Computed values

PBE gives a sheet of Bi2Te3-type In2Te3 (space group R-3m) (1 layer) (remark: doubtful: it includes the strain energy of another functional's geometry) a formation energy of -0.23 eV per atom.

PET-MAD-S 1.6 (machine-learned potential) gives CN2TiW2 (space group P-6m2, #187) a formation energy of -0.86 eV per atom.

r2SCAN+D3(BJ) gives an ultrathin sheet of Ga5InSe6 (space group Cm, #8) (1 layer thick) a formation energy of -0.62 eV per atom.

PBE predicts that CHf2N2Ti (space group I4/mmm, #139) has a formation energy of -1.46 eV per atom.

PBE+D3(BJ) predicts that HfZrS4 (space group P2/m) has a formation energy of -1.70 eV per atom.

MACE-MPA-0 (machine-learned potential) gives AsIMo (space group R3m, #160) (remark: doubtful: it includes the strain energy of another functional's geometry) a formation energy of 0.12 eV per atom.

LDA gives a sheet of PbCdTe2 (space group R3m) (1 layer) a formation energy of -0.08 eV per atom.

PBE predicts that an ultrathin sheet of Ge4S3Se has a formation energy of -0.23 eV per atom.

TPSS predicts that Nb2WMoS8 (space group P3m1) (remark: doubtful: it includes the strain energy of another functional's geometry) has a formation energy of -0.89 eV per atom.

PBEsol gives AgInTe2 (space group R-3m, #166) a formation energy of -0.17 eV per atom. Measurements on AgInTe2 (I-42d) find a formation enthalpy of -115 kJ/mol (at 298 K, by electromotive force measurements).

r²SCAN gives HfTi2VO8 (space group P2/m) (remark: doubtful: it includes the strain energy of another functional's geometry) a formation energy of -3.28 eV per atom.

PET-OMAD-S (machine-learned potential) predicts that AlGaPSb (space group Cm, #8) has a formation energy of -0.25 eV per atom.

PBE gives GaInS3 (space group R32, #155) (remark: doubtful: it includes the strain energy of another functional's geometry) a formation energy of -0.51 eV per atom.

PBEsol gives Al2As5In3 (space group Imm2, #44) a formation energy of -0.28 eV per atom.

SevenNet-l3i5 (machine-learned potential) gives B2AlAsSb2 (space group P3m1) a formation energy of 0.13 eV per atom.

r²SCAN gives Al2LuO6Y (space group R32, #155) (remark: doubtful: it includes the strain energy of another functional's geometry) a formation energy of -3.56 eV per atom.

r²SCAN gives CaS3SeSn3 (space group P4/mmm, #123) a formation energy of -0.91 eV per atom.

vdW-DF2 gives AsGa2Sb (space group P3m1, #156) (remark: doubtful: it includes the strain energy of another functional's geometry) a formation energy of -0.16 eV per atom.

SevenNet-0 (machine-learned potential) gives Al14GaMg (space group R-3m, #166) (remark: doubtful: it relaxed to a cell whose proportions differ from the given one's by over 8%) a formation energy of 0.01 eV per atom.

PBEsol predicts that chalcopyrite AgAlSe2 has a formation energy of -0.57 eV per atom.

PBE gives C4Ge3Sn (space group Pm, #6) a formation energy of 0.61 eV per atom.

PET-MAD-S 1.6 (machine-learned potential) predicts that MgPbSeTe (space group R3m, #160) has a formation energy of -0.87 eV per atom.

SCAN gives NaLiNb2O6 (space group C2/c) (remark: doubtful: it includes the strain energy of another functional's geometry) a formation energy of -2.66 eV per atom.

PET-OMat-S+D3(BJ) (machine-learned potential) predicts that an ultrathin sheet of S5SeSn3 (space group Cm, #8) (1 layer thick) has a formation energy of -0.44 eV per atom.